Computed values

Experiment gives Ni3Co (alloy, Fm-3m) an ordered moment of 1.9 μB (for Co, neutron diffuse scattering) and a saturation moment per atom of 0.9625 μB (magnetic induction). At the r2SCAN level, Ni₃Co (#139) shows a largest atom-resolved magnetic moment of 1.97 μB, a μ_0M_s of 1.10 T, an absolute value of the spin polarization at EF of 76 % and a ferromagnetic stabilization energy relative to the lowest competing magnetic order of 93 meV per magnetic atom.
At the r2SCAN level, the (111) surface of Be15Al2Si15P32 (P-4) (remark: may be polar) shows a surface energy σ of 1.47 J m-2.
At the r2SCAN+rVV10 level, ZnTl₃Cl₅ (#140) shows a magnetic moment of 0.00 μB/atom.
According to r2SCAN, Pd₂Mn₅ (#71) has a magnetic moment of 0.00 μB/atom.
At the BEEF-vdW, on RPBE's structures level, a (114)-oriented PbPd₂Mg surface (#139) (slab: large) shows an energy of adsorption Ead of hydrogen at the BEEF-vdW level of -0.10 eV, a CO adsorption energy (BEEF-vdW) of -0.74 eV and a BEEF-vdW adsorption energy of H relative to that of CO of 0.64 eV.
According to r2SCAN+rVV10, La₃NTe₃ (#64) has a magnetic moment of 0.00 μB/atom.
According to r2SCAN, the (101) surface of NaCa11Mg32Rh16 (P4mm) has a surface energy σ of 0.88 J m-2.
At the HSE06 level, MgAu2O4 (C2/c) shows a calculated electronic band gap of 2.80 eV.
According to r2SCAN, GaPdY₂ (#11) has a volume of 23.0 Å3/atom.
At the r2SCAN+U level, a neutral Ni vacancy in Ni19FeO20 (C2/c) (Ni-rich) shows an energy of formation of 0.55 eV.
According to r2SCAN+rVV10, ZnLiI₃ (#1) has a G of 7 GPa and an E of 17 GPa.
According to r2SCAN+rVV10, SnIr2TeS2 (P21) has a volume of 18.6 Å3/atom.